Calculated properties

DFT (PBEsol) run on cubic NiIrBa2O6 in Fm-3m, #225, under biaxial strain of +1% in the (001) plane (remark: without LO-TO splitting) finished: highest zone-center phonon = 673 cm⁻¹
DFT-LDA run on cubic Pt3Ni in Pm-3m, #221, lattice fixed to that of TaPt3 finished: magnetic moment = 0.3 μB per atom
HISS+SOC run on monoclinic AuAg2K3F6 in C2/m, #12 (remark: without LO-TO splitting) finished: highest zone-center phonon = 540 cm⁻¹
SCAN run on trigonal In2ZrHf3C2 in P3m1, #156 (remark: doubtful: it includes the strain energy of another functional's geometry) finished: formation energy = -0.9 eV per atom
AM05 run on tetragonal SnCd4S5 in I4/mmm, #139, at a pressure of 2 GPa finished: density of states within about 0.2 eV of the Fermi level = 0.117 states/eV per atom
LAK run on tetragonal Ni3Y2P4 in P-4m2, #115 (remark: doubtful: it includes the strain energy of another functional's geometry) finished: formation energy = -1.0 eV per atom
DFT-LDA run on tetragonal CuNa2KO2 in I4mm, #107 (remark: doubtful: it includes the strain energy of another functional's geometry) finished: formation energy = -1.3 eV per atom
DFT (PBEsol) run on A15 IrV3 in Pm-3n, #223, under biaxial strain of +2.4% in the (111) plane finished: density of states within about 0.2 eV of the Fermi level = 0.688 states/eV per atom, energy relative to the unstrained cell = 19.00 meV/atom, mean in-plane stress, positive in tension = 9.304 GPa
AM05 run on monoclinic AlB3SbAs3 in Pm, #6 finished: formation energy = 0.1 eV per atom
HSE06 hybrid DFT run on Ba2SnMnO6 in Fm-3m (remark: not the ground state) finished: calculated band gap = 1.3 eV
DFT (PBEsol) run on trigonal Sc2LaNO2 in P-3m1, #164 finished: phonon-limited resistivity at 300 K = 12 μΩ cm
HSE06+D3(BJ) run on monoclinic Sc2LaF3At6 in Cm, #8, lattice fixed to that of LaY2F3At6 finished: calculated band gap = 2.4 eV
TM run on cubic RhPtSi in F-43m, #216 finished: formation energy = -0.8 eV per atom
BEEF-vdW run on MnAu4 in I4/m finished: magnetic moment = 0.9 μB per atom; vs experiment: saturation moment per atom 0.83 μB (Ni4Mo type, extrapolated to 0 K)
HSE06 hybrid DFT run on hexagonal CdCaOTe in P63mc, #186 finished: volume = 24 Å³ per atom
DFT (PBEsol) run on cubic zinc monoselenide, +1.5% [110] uniaxial strain finished: volume = 22 Å³ per atom; vs experiment: unstrained ZnSe (F-43m): volume 22.76 Å³/atom (diffraction)